When a (010)-oriented orthorhombic Br4K2Sr surface (space group Pbam, No. 55) is calculated with r²SCAN, the surface formation energy is 0.21 J/m2.

When cubic NTi2 (space group Fd-3m, No. 227) is calculated with r²SCAN, the theoretical VBM–CBM gap is 0.00 eV.

When orthorhombic BPd3 (space group Pnma, No. 62) is calculated with r²SCAN, the volume is 12.7 Å³ per atom. When it is measured, the volume is 12.49 Å³/atom (diffraction).

When HoInTe2 (space group R-3m) is calculated with r2SCAN+rVV10, the G is 23 GPa and the elastic modulus (E) is 56 GPa.

We ran r²SCAN on tetragonal Ge2LaRu2 (space group I4/mmm, No. 139) and found that its G is 66 GPa and its elastic modulus (E) is 168 GPa.

When triclinic CoCs2Li2O4 (space group P-1, No. 2) is calculated with r2SCAN+U, the magnetic moment is 0.00 μB/atom.

When rhombohedral N13O12YZr15 (space group R3, No. 146) is calculated with r²SCAN, the theoretical density is 5.74 g cm⁻³, the energy relative to the most stable decomposition products is 45 meV atom⁻¹ and the cohesive energy of the solid is 7.18 eV per atom.

When LuPtSn (space group P-62m) is calculated with PBEsol, the incompressibility is 127 GPa.

We ran r²SCAN on orthorhombic B6FeV (space group Pmn21, No. 31) and found that its average vacancy-set energy is 0.46 eV.

We ran HSE06 on Ge2SiC (space group I-42d) and found that its heat of formation is 0.41 eV per atom.

When NiFe2O4 (space group P4122) is calculated with HSE06, the theoretical minimum vertical gap between the valence and conduction bands is 3.52 eV.

When trigonal La5O12Sm3 (space group P3m1, No. 156) is calculated with HSE06 (remark: 4f moments left out), the magnetic moment is 0.00 μB/atom.

We ran r2SCAN+rVV10 on trigonal AlAs4SiTe3 (space group P-3, No. 147) and found that its magnetic moment is 0.00 μB/atom.

When triclinic Cu3FNi4O27P8Rb (space group P1, No. 1) is calculated with r2SCAN+U, the volume is 11.5 Å³ per atom.

We ran r²SCAN on rhombohedral GaInO3 (space group R-3, No. 148) and found that its G is 81 GPa and its elastic modulus (E) is 214 GPa.

When cubic MgPt6Ti (space group Fm-3m, No. 225) is calculated with r²SCAN, the theoretical density is 17.13 g cm⁻³, the energy relative to the most stable decomposition products is 12 meV atom⁻¹, the cohesive energy of the solid is 5.87 eV per atom and the D(EF) is 0.65 per eV per atom.

We ran r²SCAN on monoclinic Mg7O40RhSn15Tl (space group Pm, No. 6) and found that its theoretical density is 5.73 g cm⁻³, its energy relative to the most stable decomposition products is 84 meV atom⁻¹ and its cohesive energy of the solid is 4.80 eV per atom.

When interstitial Cl in MgSiO3 (space group Pbcn) is calculated with the study of a defect (r2SCAN, against HSE06's band edges), the defect formation enthalpy at mid-gap EF under the growth conditions most favourable to the defect is 3.29 eV and the chlorine interstitial defect formation energy relative to the pure element, with the Fermi level at midgap is 2.09 eV.

When trigonal B4Mg2Na2Tb3 (space group P-3m1, No. 164) is calculated with r2SCAN+rVV10, the theoretical density is 4.77 g cm⁻³, the energy relative to the most stable decomposition products is 58 meV atom⁻¹ and the D(EF) is 0.51 per eV per atom.

We ran PBEsol on a (331)-oriented orthorhombic GeHf3Si5 surface (space group Cmcm, No. 63) and found that its electron work function is 4.41 eV.

When a (001)-oriented triclinic Cu9O10 surface (space group P-1, No. 2) is calculated with r2SCAN+U+rVV10, the E_vac − E_VBM is 6.68 eV.

We ran r²SCAN on a (0001)-oriented rhombohedral Al2Mg13O16 surface (space group R-3m, No. 166) and found that its surface formation energy is 2.62 J/m2.

We ran r²SCAN on He_i in tetragonal NiP2Zr (space group P4/nmm, No. 129) (remark: in a cell of 16 atoms) and found that its interstitial helium binding energy is -2.57 eV and its ΔV on adding one He atom is 7.5 Å³.

We ran r²SCAN on Co4Ni5Ge (space group Cmmm) (remark: the magnetic order is undecided) and found that its maximum local moment m_max is 2.02 μ_B, its Js is 1.04 T, its unsigned degree of spin polarisation at EF is 64 % and its min(E_non-FM) − EFM is 0.2 meV per magnetic atom.